(1 1 0) Ca1 Rh5 Y4 surface [P4/mmm, No. 123], 7.2 Å film by PET-OMat-S (machine-learned potential) → surface energy per unit area 1.18 J/m^2
Ga2 Mn1 Zn1 [P4/mmm, No. 123], substitutional Hg on the Zn site, 1 in 8 by HSE06 hybrid DFT → substitutional energy 0.55 eV
NaAuSe2 [P21/c], (010) surface, 16.7 Å film by vdW-DF3-opt2 → ionization potential (IP) 5.05 eV
Co2 Ge1 Hf1 Si1 [Cmcm, No. 63] by HSE06 hybrid DFT → calculated energy band gap 0.00 eV
Ag2 Br4 Cs1 Li1 [I222, No. 23] by HSE06 hybrid DFT (remark: doubtful: two programs disagree under PBEsol) → volume per atom 34.3 A^3/atom
Co7 Ti5 [P-3m1, No. 164] by MEAM (force field) → lowest zone-center optical phonon frequency (negative if imaginary) 97.51 cm^-1
Cu1 Sc2 Se1 [Cmcm, No. 63] by r2SCAN+SOC (remark: doubtful: it includes the strain energy of another functional's geometry) → formation energy -1.05 eV per atom
B4 Ca1 V1 [P6/mmm, No. 191] by revTPSS → near-Fermi-level density of states (DOS, window half-width ≈ 0.4 eV) 0.333 states/eV per atom
Ge1 Si5 W10 [C2, No. 5], substitutional Cu on the Si site (next to 2 Ge and 8 W), 1 in 10 by r2SCAN meta-GGA → cell parameter a 10.86 Å, lattice parameter b 9.672 Å, lattice parameter c 4.938 Å, avg. dopant–NN distance (10 neighbors) 2.596 Å, ΔV/V (per-atom volumes) 0.033 %
(0 1 0) Ge1 Mg2 O6 Si1 surface [P21/c, No. 14], 7.6 Å film by MS0 → calculated minimum vertical band gap 3.343 eV
MgPtPdAl [F-43m] by r2SCAN meta-GGA → formation energy -0.93 eV per atom
Ge7 Si6 Sn1 [Cm, No. 8], substitutional Sb on the Ge site (site 7 of 7), 1 in 21 by HSE06 hybrid DFT → calculated largest eigenvalue gap in the neighborhood of the Fermi level 0.802 eV, calculated energy gap between occupied and unoccupied states 0.000 eV
TiRh2Sn [I4/mmm] by HSE06 hybrid DFT (remark: doubtful: it includes the strain energy of another functional's geometry) → formation energy -0.98 eV per atom
(1 0 0) Fe1 Si2 Ti2 surface [P4/mbm, No. 127], 6.0 Å film by GGA-PBEsol (remark: doubtful: the cells may be in different spin or electronic states, so their differences needn't come from the stated change) → surface energy per unit area 2.62 J/m^2
(1 1 0) C5 Ta3 V2 surface [I4/mmm, No. 139], 6.5 Å film by PET-OMAD-S (machine-learned potential) → surface energy per unit area 1.54 J/m^2
Bi1 Cd1 O3 [R3, No. 146] by TM → volume per atom 14.5 A^3/atom
Hf2TiSi2 [C2/m] by MACE-MPA-0 (machine-learned potential) → volume per atom 17.4 A^3/atom
(0001) Ca4 Pt3 surface [R-3m, No. 166], 7.9 Å film by r2SCAN meta-GGA → calculated energy band gap 0.00 eV
Sc4ZrAg5 [P4/mmm] by r2SCAN+D3(BJ)-ATM → formation energy -0.21 eV per atom
RbIrTe2 [R-3m], (11-20) surface, 6.2 Å film by r2SCAN meta-GGA → calculated energy band gap 0.00 eV
Sr2PtCu3As4 [P-4m2] by DFT-LDA (remark: doubtful: it includes the strain energy of another functional's geometry) → formation energy -0.59 eV per atom
Pt3 Se8 Sn1 [P2/m, No. 10], neutral vacant Pt site (site 2 of 3), 24-atom cell by r2SCAN+D3(BJ) → calculated energy gap between occupied and unoccupied states 0.000 eV
AlBN2 [P-4m2], neutral Al vacancy, 32-atom cell, from the pure elements by r2SCAN meta-GGA → defect formation energy 7.83 eV
MgV4O10 [Amm2] by DFT-LDA → near-Fermi-level density of states (DOS, window half-width ≈ 0.4 eV) 0.260 states/eV per atom, spin polarization near the Fermi level 69.09 %, highest spin magnetic moment among all atomic sites 0.730 μ_B
(10-10) Mg6 Y2 Zr1 surface [P6/mmm, No. 191], 7.7 Å film by WC → surface energy per unit area 1.07 J/m^2
Se8 Ti1 Zr3 [R-3m, No. 166], free-standing 2D crystal, 2 layers by rev-vdW-DF2 → WF 5.65 eV
Ge1 La2 Ni2 Si1 [P4mm, No. 99], substitutional In on the Si site, 1 in 4 by r2SCAN meta-GGA → near-Fermi-level density of states (DOS, window half-width ≈ 0.4 eV) 0.736 states/eV per atom
(1 0 0) Ge4 Si1 surface [C2/m, No. 12], 5.7 Å film, hydrogen-capped by GGA-PBEsol → calculated energy band gap 1.63 eV [observed: bulk Ge0.8Si0.2 (diamond, random alloy, Fd-3m): band gap = 0.85 eV (300 K)]
Co2 Ge2 Nb1 V1 [Pm, No. 6], neutral vanadium-on-Nb antisite (site 4 of 4), 48-atom cell, from the pure elements by MACE-MPA-0 (machine-learned potential) → defect formation energy 0.37 eV
Co1 Ni1 [R-3m, No. 166] by r2SCAN meta-GGA → cell parameter a 2.463 Å, lattice parameter c 24.21 Å, calculated density 9.217 g/cm³, avg. NN distance rNN 2.457 Å, shortest interatomic distance 2.452 Å
Ag2 Cd1 Sn1 Te4 [I-42m, No. 121], substitutional I on the Te site, 1 in 16 by r2SCAN meta-GGA (remark: doubtful) → substitutional energy -0.04 eV
Hg1 Pb4 Se6 Sn1 [C2, No. 5] by r2SCAN meta-GGA (remark: doubtful: the cell and its end members may not have kept one structure) → energy of mixing ΔE_mix (reference states: Sn5HgSe6 and Pb5HgSe6, both in space group C2/m) 0.286 meV/atom